According to rigid-ion Morse (force field), α-quartz silica (P3_221) (+1.6% biaxial strain in the (0001) plane) has a cell volume per atom of 13.1 Å^3/atom. As measured, unstrained SiO2 (P3221) has a volume of 12.57 Å³/atom (diffraction). At the DFT (r2SCAN) level, NaBaTiNbO6 (F-43m) shows a formation enthalpy of -3.10 eV atom⁻¹. At the DFT (r2SCAN) level, TaSi4C3Ge2 (P3m1) shows an average DOS within approximately ±0.2 eV of the Fermi level of 0.275 states/eV per atom. According to SevenNet-0+D3(BJ) (machine-learned potential), MgSiNSb (P3m1) (remark: doubtful: it relaxed to a cell whose proportions differ from the given one's by over 8%) has a bulk modulus K of 69 GPa. According to HSE06@PBE, a sheet of HfSSe has an E_vac − E_VBM of 6.29 eV. According to DFT-PBEsol, HfZrCN (P2/m) has a cell volume per atom of 12.1 Å^3/atom. At the vdW-DF-C09 level, lead iron tantalate (Fm-3m) (+1% uniaxial strain along [111]) (remark: not the ground state; doubtful: the gap is so narrow that the bands may be crossed or inverted) shows a computed band-gap energy of 0.09 eV. At the DFT-PBEsol level, PtFe3SiS2 (R-3m) (on the lattice of PtCo3SiS2) shows a mean nearest-neighbour distance of 2.281 Å and an avg. NN distance at the Fe site (2 neighbors) of 2.180 Å. According to MS2, Zr2NS (P4/mmm) has an average DOS within approximately ±0.2 eV of the Fermi level of 0.516 states/eV per atom and an average vF of 8.041 10⁵ m/s. At the DFT (r2SCAN) level, Ba2MnZn2F10 (C2/m) shows a maximum local spin moment of 4.610 μ_B. According to PET-OMat-S (machine-learned potential), Ni3Sn2Sb2 (Cm) has a cell volume per atom of 18.5 Å^3/atom. At the DFT (r2SCAN) level, tetragonal strontium magnesium tungstate (+2% biaxial strain in the (001) plane) shows a computed minimum direct band gap of 3.414 eV. As measured, unstrained Sr2MgWO6 (I4/m) has a band gap of 3.6 eV (powder, diffuse reflectance). At the hybrid DFT (HSE06) level, CaMgSi (P4/nmm) (on the lattice of BaMgSi) shows a computed minimum direct band gap of 0.614 eV. As measured, unstrained CaMgSi (Pnma) has a band gap of 0.26 eV (photoemission). According to PBE+U, Sr5MoV4O15 (C2/m) has a formation enthalpy of -2.87 eV atom⁻¹. At the GFN1-xTB (tight binding) level, TaSi3C4 (Cm) (on the lattice of GeSi3C4) shows an average DOS within approximately ±0.2 eV of the Fermi level of 0.543 states/eV per atom. At the EAM (force field) level, Co6PtNi (P-6m2) (+1.6% uniaxial strain along [0001]) shows a cell volume per atom of 11.4 Å^3/atom.